| crystal | symmetry | system | experiment | functional | remark | result |
|---|---|---|---|---|---|---|
| Sc<sub>3</sub>AlO<sub>6</sub> | R3, #146 | - | - | revTPSS | doubtful: it includes the strain energy of another functional's geometry | formation energy -3.39 eV atom⁻¹ |
| ordered CdS<sub>0.5</sub>Te<sub>0.5</sub> | R3m, #160 | - | - | Stillinger-Weber (force field) | - | volume 29.1 Å³ per atom |
| In<sub>2</sub>GaP<sub>2</sub>As | P3m1, #156 | - | - | SevenNet-0 (machine-learned potential) | - | formation energy -0.25 eV atom⁻¹ |
| AlB2-type LuB<sub>2</sub> | - | biaxially strained by -0.5% in the (0001) plane | unstrained LuB2 (AlB2 type, P6/mmm): density 9.76 g/cm³ (calculated from lattice constants); unstrained LuB2 (hexagonal, P6/mmm): a = 3.246, c = 3.704 Å | r²SCAN | - | cell parameter a 3.220 Å; c lattice constant 3.707 Å; density 9.807 g cm⁻³; average nearest-neighbor distance 2.114 Å; minimum distance from B to its nearest neighbors 1.859 Å; maximum distance from B to its first-shell neighbors 1.859 Å |
| RuPd | Pm-3m, #221 | - | - | revTPSS | doubtful: it includes the strain energy of another functional's geometry | formation energy 0.53 eV atom⁻¹ |
| ordered In<sub>0.75</sub>Ga<sub>0.25</sub>Sb<sub>0.25</sub>As<sub>0.75</sub> | R3m, #160 | biaxially strained by +1% in the (0001) plane | - | r2SCAN+D3(BJ) | - | strain energy per atom 2.125 meV/atom; mean biaxial stress (tension positive) 1.227 GPa |
| AlB2-type NbB<sub>2</sub> | - | - | - | PBEsol | - | volume 9.1 Å³ per atom |
| ordered Mg<sub>0.5</sub>Cd<sub>0.5</sub>Co<sub>2</sub>O<sub>4</sub> | F-43m, #216 | - | - | PBE | - | theoretical band gap E<sub>g</sub> 0.59 eV |
| Sr<sub>3</sub>HfMn<sub>2</sub>O<sub>9</sub> | P4mm, #99 | biaxially strained by -1.5% in the (001) plane | - | PBEsol | - | net magnetic moment μ 0.01 μ_B/atom |
| ScRu | Pm-3m, #221 | in the unit cell of ScPt | - | RPBE | - | bulk modulus B 92 GPa |
| Ta | Im-3m, #229 | - | bulk modulus 196 GPa (single crystal, 298 K, ultrasonic pulse superposition) | PBE | - | bulk modulus B 194 GPa |
| Cd<sub>2</sub>HfO<sub>4</sub> | Pbam, #55 | - | - | SevenNet-l3i5 (machine-learned potential) | - | formation energy -2.08 eV atom⁻¹ |